Simulation summary

Fe6Au13Al7 (R-3) by PBE => maximum local spin moment 2.700 μB
rhombohedral BiFeO3, P = 3 GPa by PBE => maximum local spin moment 3.673 μB; vs expt.: BiFeO3 (rhombohedrally distorted perovskite, R3c) at ambient pressure: ordered moment 4.11 μB (single crystal, for Fe)